In₅P₃As₂ (space group No. 160)
functional: GGA-PBEsol
V/N: 26.5 Å^3/atom

AlGa₂BN₄ (space group No. 6)
functional: MACE-MPA-0 (machine-learned potential)
V/N: 9.8 Å^3/atom

BaC₂ (space group No. 166)
functional: GGA-PBEsol
V/N: 18.5 Å^3/atom

Cd₂SSe (space group No. 8)
functional: LDA
V/N: 25.9 Å^3/atom

Sb₂Te₃ (space group No. 166), at 4 GPa
functional: PBE+D3
V/N: 30.1 Å^3/atom
experiment: Sb2Te3 (R-3m) at ambient pressure: volume = 31.24 Å³/atom (diffraction)

NiCuHg₂ (space group No. 123)
functional: GGA-PBE
V/N: 16.2 Å^3/atom

ScBa₂Ni₃O₇ (space group No. 47), at 8 GPa
functional: GGA-PBEsol
V/N: 11.6 Å^3/atom

half-Heusler TaFeSb
functional: GGA-PBE
V/N: 17.6 Å^3/atom

NaLuVO₄ (space group No. 107)
functional: GGA-PBE
V/N: 11.5 Å^3/atom

HfSi₂O₆ (space group No. 5), -0.8% biaxial strain in the (001) plane
functional: PET-OMAD-S (machine-learned potential)
V/N: 15.3 Å^3/atom

NiCuIn (space group No. 156)
functional: LDA
V/N: 13.4 Å^3/atom

MgZn2O3 (space group P63mc)
functional: GGA-PBEsol
V/N: 11.8 Å^3/atom